Calculated properties

Crystal & Space group & observed & Functional & Result \\
\hline
CuGa5Se8 & P-42m & - & r2SCAN, averaged at 300 K & ⟨m$_{h}$*⟩ 1.36 m₀ \\
InSeBr & R3m & - & a calculation of effective masses (r2SCAN on HSE06+D3's structure, without spin-orbit coupling) & ⟨m$_{h}$*⟩ 1.22 m₀; conduction-band density of states effective mass 0.92 m₀; smallest principal value of the conduction-band effective mass tensor 0.40 m₀; heaviest principal electron mass 0.50 m₀; vertical energy gap from the conduction band edge to the next band up 3.00 eV; density of states effective mass of holes m$_{dh}$ 4.07 m₀ \\
MgMnI4 & R-3m & - & r2SCAN+rVV10, averaged at 300 K & ⟨m$_{h}$*⟩ 1.38 m₀ \\
monoclinic Ga$_{5}$O$_{12}$Sc$_{3}$ & Pc & - & r2SCAN, averaged at 300 K & ⟨m$_{h}$*⟩ 7.31 m₀ \\
trigonal Al$_{2}$O$_{7}$Pb$_{4}$ & P$\bar{3}$m1 & - & r2SCAN, averaged at 300 K & ⟨m$_{h}$*⟩ 1.13 m₀ \\
2H epsilon-gallium selenide & - & hole mass 1.1 m_e (epsilon (AB stacking), in the basal plane, 85 K, ARPES) & r2SCAN, averaged at 300 K & ⟨m$_{h}$*⟩ 0.34 m₀ \\
rhombohedral InSeTeY & R3m & - & r2SCAN+rVV10, averaged at 300 K & ⟨m$_{h}$*⟩ 0.20 m₀ \\
cubic rubidium auride & Pm$\bar{3}$m & - & r2SCAN+rVV10, averaged at 300 K & ⟨m$_{h}$*⟩ 0.17 m₀ \\
monoclinic magnesium tetraphosphide & P2$_{1}$/c & - & r2SCAN, averaged at 300 K & ⟨m$_{h}$*⟩ 0.50 m₀ \\
NbSe2Cl2 & P-1 & - & r2SCAN+rVV10, averaged at 300 K & ⟨m$_{h}$*⟩ 2.58 m₀ \\
tetragonal Ac$_{2}$O$_{10}$RaSn$_{3}$ & P4/mmm & - & a calculation of effective masses (r2SCAN on HSE06's structure, without spin-orbit coupling) & ⟨m$_{h}$*⟩ 4.83 m₀; conduction-band density of states effective mass 0.26 m₀; smallest principal value of the conduction-band effective mass tensor 0.25 m₀; heaviest principal electron mass 0.30 m₀; vertical energy gap from the conduction band edge to the next band up 1.30 eV; density of states effective mass of holes m$_{dh}$ 15.77 m₀ \\
Tl2IBr & Pmma & - & r2SCAN+rVV10, averaged at 300 K & ⟨m$_{h}$*⟩ 0.52 m₀ \\
RhI2Cl & Cmc21 & - & r2SCAN+rVV10, averaged at 300 K & ⟨m$_{h}$*⟩ 2.54 m₀ \\
Tl2O & P-3m1 & - & a calculation of effective masses (r2SCAN on HSE06+D3's structure, without spin-orbit coupling) & ⟨m$_{h}$*⟩ 0.23 m₀; conduction-band density of states effective mass 0.80 m₀; smallest principal value of the conduction-band effective mass tensor 0.18 m₀; heaviest principal electron mass 0.27 m₀; vertical energy gap from the conduction band edge to the next band up 3.21 eV; density of states effective mass of holes m$_{dh}$ 1.77 m₀ \\
orthorhombic Al$_{2}$Ga$_{3}$P$_{3}$S$_{3}$ & Pmm2 & - & r2SCAN, averaged at 300 K & ⟨m$_{h}$*⟩ 1.31 m₀ \\
orthorhombic CuHgIS & Pna2$_{1}$ & - & r2SCAN, averaged at 300 K & ⟨m$_{h}$*⟩ 1.486 m₀ \\
orthorhombic Ca$_{3}$MgSi$_{2}$ & Pmn2$_{1}$ & - & r2SCAN+rVV10, averaged at 300 K & ⟨m$_{h}$*⟩ 0.45 m₀ \\
tetragonal Al$_{2}$HgS$_{4}$ & I$\bar{4}$ & - & r2SCAN+rVV10, averaged at 300 K & ⟨m$_{h}$*⟩ 2.32 m₀ \\
PbHgI4 & C2/m & - & r2SCAN, averaged at 300 K & ⟨m$_{h}$*⟩ 1.00 m₀ \\
clinopyroxene magnesium metagermanate & - & - & r2SCAN, averaged at 300 K & ⟨m$_{h}$*⟩ 2.19 m₀ \\
hexagonal Cr$_{4}$N$_{5}$Nb & P$\bar{6}$m2 & - & r2SCAN, averaged at 300 K & ⟨m$_{h}$*⟩ 0.55 m₀ \\
trigonal lithium niobate & - & - & r2SCAN, averaged at 300 K & ⟨m$_{h}$*⟩ 3.73 m₀ \\
Cu2S & P43212 & Cu2S (α, orthorhombic): hole mass 1.8 m_e & r2SCAN, averaged at 300 K & ⟨m$_{h}$*⟩ 1.81 m₀ \\
russellite bismuth tungstate & - & - & r2SCAN, averaged at 300 K & ⟨m$_{h}$*⟩ 4.34 m₀ \\
NaMgSb & P4/nmm & - & r2SCAN, averaged at 300 K & ⟨m$_{h}$*⟩ 0.47 m₀ \\
orthorhombic ClSe$_{2}$Sn$_{2}$Tl & Pmn2$_{1}$ & - & r2SCAN, averaged at 300 K & ⟨m$_{h}$*⟩ 0.23 m₀ \\
trigonal IPTe & P3m1 & - & r2SCAN, averaged at 300 K & ⟨m$_{h}$*⟩ 0.47 m₀ \\
CsKO & C2/m & - & r2SCAN, averaged at 300 K & ⟨m$_{h}$*⟩ 7.57 m₀ \\
tetragonal AgHg$_{2}$I$_{2}$Sb & I$\bar{4}$2d & - & r2SCAN, averaged at 300 K & ⟨m$_{h}$*⟩ 1.07 m₀ \\
monoclinic ordered InSe$_{0.5}$S$_{0.5}$ & C2/c & - & r2SCAN+rVV10, averaged at 300 K & ⟨m$_{h}$*⟩ 0.41 m₀ \\
trigonal magnesium arsenide & - & - & r2SCAN+rVV10, averaged at 300 K & ⟨m$_{h}$*⟩ 0.33 m₀ \\
rhombohedral Mg$_{2}$P$_{2}$Se$_{6}$ & R$\bar{3}$ & - & a calculation of effective masses (r2SCAN on HSE06+D3's structure, without spin-orbit coupling) & ⟨m$_{h}$*⟩ 0.97 m₀; conduction-band density of states effective mass 2.89 m₀; smallest principal value of the conduction-band effective mass tensor 0.43 m₀; heaviest principal electron mass 47.56 m₀; vertical energy gap from the conduction band edge to the next band up 0.23 eV; density of states effective mass of holes m$_{dh}$ 4.01 m₀ \\